Calculated properties

## MoWSe$_2$Te$_2$ [P-6m2]
DFT (LDA) results
conduction-band effective mass: 0.70 m₀

## HgBi$_3$ [I4/mmm]
DFT-PBEsol results
mean Fermi velocity ⟨v$_F$⟩: 9.949 10⁵ m/s

## Pb$_2$TiSnO$_6$ [I4mm], ε$_{biax}$ = +0.8% in the (001) plane
MACE-MPA-0 (machine-learned potential) results
strain energy: 1.042 meV per atom
average in-plane stress (tensile positive): 1.546 GPa

## Sn$_2$Si$_3$C$_5$ [P3m1]
DFT-PBE results
directionally averaged hole effective mass (harmonic mean): 0.508 m₀

## InAlSb$_2$ [P3m1], under uniaxial strain of +1% in the [11-20] direction
DFT-r2SCAN results
conduction-band effective mass: 0.11 m₀

## EuCo$_2$Al$_9$ [P6/mmm]
DFT-PBE results
largest atomic spin magnetic moment: 6.594 μB

## NaCl-type lanthanum monosulfide, ε$_{biax}$ = +1% in the (001) plane
DFT-PBE results
calculated density: 5.495 g/cc
avg. NN distance r$_{NN}$: 2.932 Å
minimum first-shell distance around La: 2.932 Å
distance from lanthanum to the furthest atom in its first coordination sphere: 2.968 Å
lattice strain perpendicular to the (001) planes: -0.235 %
experimental value: unstrained LaS (cubic, Fm-3m): density = 5.75 g/cm³

## In$_5$GaP$_6$ [P-4m2]
DFT-PBEsol results
directionally averaged hole effective mass (harmonic mean): 0.129 m₀

## wurtzite boron nitride
DFT-HSE06 results
theoretical E$_{gap}$: 6.7 eV
experimental value: BN (h-BN, P63/mmc): band gap = 5.97 eV (approximate)

## Cd$_2$HgSe$_3$ [I-4m2]
SevenNet-0 (machine-learned potential) results
volume per atom: 30 Å3/atom

## RuCo$_3$Si$_4$ [R3], under uniaxial strain of +1% in the [1-100] direction
SevenNet-0 (machine-learned potential) results
strain energy: 0.673 meV per atom
σ (uniaxial, tension positive): 1.860 GPa

## Ni$_2$SnSi [Pmm2], lattice parameters set to Ni$_2$GeSi values
DFT-r2SCAN results
theoretical E$_{gap}$: 0.0 eV

## MgZn$_2$S$_2$Se [P3m1], ε$_{biax}$ = -1.5% in the (0001) plane
DFT-PBE results
theoretical min. direct gap: 1.600 eV

## Na$_2$TaNbO$_6$ [R3]
DFT-PBE results
lattice parameter a: 5.544 Å
length of lattice vector c: 13.82 Å
calculated density: 5.628 g/cc
avg. NN distance r$_{NN}$: 2.026 Å

## Ag$_2$Mn$_2$O$_3$ [P4$_3$2$_1$2]
PBE+U results
heat of formation: -1.2 eV/atom

## TiPt$_3$Al$_2$ [P-3m1]
DFT-PBEsol results
D(E) averaged from about 0.2 eV below to about 0.2 eV above E$_F$: 0.540 states/eV per atom

## PbZnSe$_2$ [P3m1], P = 2 GPa
LAK results
volume per atom: 30 Å3/atom

## Sr6GaN5 [P63/mcm]
DFT-HSE06 results
theoretical E$_{gap}$: 1.2 eV

## VFeSb [F-43m]
MS2 results
volume per atom: 16 Å3/atom

## AsGa$_2$AlN$_4$ [Pm]
DFT-PBEsol results
theoretical min. direct gap: 0.861 eV

## zirconium diselenide (ZrSe$_2$) [P-3m1], under uniaxial strain of -1% in the [1-100] direction
DFT-HSE06 results
remark: doubtful: the step to a band edge, which was taken from another method's bands, may not hold here
theoretical min. direct gap: 1.633 eV
experimental value: unstrained ZrSe2 (P-3m1): smallest direct gap = 1.61 eV

## SrMn$_2$O$_4$ [C2/c], under uniaxial strain of +1.5% in the [100] direction
DFT-PBE results
distance from manganese to the furthest atom in its first coordination sphere: 1.903 Å
average lateral strain: -0.545 %

## pentamolybdenum trisilicide (Mo$_5$Si$_3$) [P6$_3$/mcm], under uniaxial strain of -2% in the [0001] direction
DFT-PBE results
volume per atom: 14 Å3/atom
experimental value: unstrained Mo5Si3 (I4/mcm): volume = 14.17 Å³/atom (diffraction)

## MgTi$_4$O$_8$ [R-3m]
DFT-PBEsol results
lattice parameter a: 5.956 Å
length of lattice vector c: 14.07 Å
calculated density: 3.961 g/cc
avg. NN distance r$_{NN}$: 1.995 Å

## Al$_2$GeSiO$_7$ [Cm]
DFT-PBE results
theoretical min. direct gap: 3.488 eV

## RhCo$_{11}$ [Pmm2]
DFT-PBEsol results
distance from cobalt to the furthest atom in its first coordination sphere: 2.524 Å

## zincblende cadmium sulphide, under uniaxial strain of +2% in the [111] direction
AM05 results
strain energy: 2.191 meV per atom
σ (uniaxial, tension positive): 1.401 GPa

## tetranickel nitride (Ni$_4$N) [P-43m]
DFT (LDA) results
remark: doubtful: it includes the strain energy of another functional's geometry
heat of formation: 0.1 eV/atom

## MnCoC$_2$O$_6$ [R-3]
optB88-vdW+U results
largest atomic spin magnetic moment: 4.591 μB

## MgGeSb$_2$ [R-3m]
r2SCAN+D3(BJ) results
theoretical E$_{gap}$: 0.0 eV

## FePtNi$_2$ [Pmmm], +1.6% biaxial (001) strain at constant perpendicular cell length
MACE-MPA-0 (machine-learned potential) results
strain energy: 8.946 meV per atom
average in-plane stress (tensile positive): 6.910 GPa

## Ni3Cu5 [Cm], +2.25% biaxial strain in the (001) plane
EAM (force field) results
volume per atom: 12 Å3/atom